DFT results

BaF2 (P2_1, no. 4) | PBE | formation energy per atom -3.82 eV per atom [lab value: BaF2 (Fm-3m): formation enthalpy = -4.177 eV/atom (298 K)]
GdPd2Ge2 (I4/mmm, no. 139) | r2SCAN | net spin moment 0.00 μB per atom
InPS4 (I-4, no. 82) | PBE | formation energy per atom -0.38 eV per atom
SrSiTeO6 (P312) | r2SCAN | ρ 4.88 g cm⁻³ | cohesive energy 5.17 eV per atom
Ba2FeRhO6 (R-3m, no. 166) | r2SCAN+U | net spin moment 0.20 μB per atom
BaV4O9 (P2/c, no. 13) | r2SCAN+U | formation energy per atom -2.67 eV per atom
Y2As (P-3m1, no. 164) | PBE | cell volume per atom 29.6 Å^3/atom
YCo(BO3)2 (R-3) | PBE | formation energy per atom -2.34 eV per atom
Zr2CuSb3 (P-4m2, no. 115), compare: mixture | RPBE | V_RPBE 22.84 Å^3/atom | RPBE formation energy -0.448 eV per atom [lab value: volume = 22.51 Å³/atom (diffraction)]
BaRuOsO6 (P2/m, no. 10) | r2SCAN | net spin moment 0.00 μB per atom
NiPdPt2O6 (Cmmm, no. 65) | r2SCAN | net spin moment 0.00 μB per atom
Hf5Pt3 (P63/mcm) | r2SCAN | ρ 15.91 g cm⁻³ | decomposition energy ΔEd (compound minus competing phases) 25 meV atom⁻¹ | cohesive energy 7.02 eV per atom | density of states at the Fermi energy 0.52 per eV per atom
RbAuS2 (P4/mbm, no. 127) | r2SCAN+rVV10 | ρ 5.56 g cm⁻³ | decomposition energy ΔEd (compound minus competing phases) -30 meV atom⁻¹ | cohesive energy 3.40 eV per atom
LiMgNi6C2 (Fm-3m, no. 225) | PBE | cell volume per atom 10.9 Å^3/atom
MgCdRe3N6 (R3, no. 146) | r2SCAN | net spin moment 0.00 μB per atom
NiMnSe2 (Pmma, no. 51) | r2SCAN linear response, Monte Carlo | Néel temperature from linear-response theory 574 K
LiAu3Bi3 (P6_3/m, no. 176) | r2SCAN | net spin moment 0.00 μB per atom
Bi2TeO6 (P2_1/c, no. 14) | PBE | net spin moment 0.00 μB per atom
BaSr2F6 (P-62m, no. 189) | PBE0 | net spin moment 0.00 μB per atom
MnNbO3 (P-1, no. 2) | r2SCAN+U | formation energy per atom -2.54 eV per atom
nadorite (PbSbO2Cl) | PBE | formation energy per atom -1.29 eV per atom
ordered Ba0.5Sr0.5I2 (Pmc2_1, no. 26) | r2SCAN+rVV10 | ρ 5.06 g cm⁻³ | decomposition energy ΔEd (compound minus competing phases) 12 meV atom⁻¹ | cohesive energy 3.67 eV per atom
Ta2Ni3Ir2Pt (P2_1/m, no. 11) | r2SCAN | formation energy per atom -0.56 eV per atom
Ca3SiO5 (R-3, no. 148) | HSE06 | computed Eg 6.01 eV
Pa2Pt5In4 (R3m, no. 160) | r2SCAN | net spin moment 0.00 μB per atom
Nb3Co3Be2P (P-62m) | r2SCAN | net spin moment 0.02 μB per atom
Ca2PbIrO6 (R3, no. 146) | r2SCAN | cell volume per atom 13.5 Å^3/atom
Ba2CrWO6 (I4/mmm, no. 139) | r2SCAN+U+rVV10 | cell volume per atom 13.6 Å^3/atom
LiRuGa2 (Fm-3m) | r2SCAN | formation energy per atom -0.36 eV per atom
SrAl2Si2 (P-3m1) | r2SCAN | cell volume per atom 22.6 Å^3/atom
Y2HfO5 (C2/m, no. 12) | HSE06 | cell volume per atom 13.6 Å^3/atom
CoMnFeF6 (Cm, no. 8), transition: Curie | r2SCAN+U fit to orders, Monte Carlo | Curie temperature from energy mapping 38 K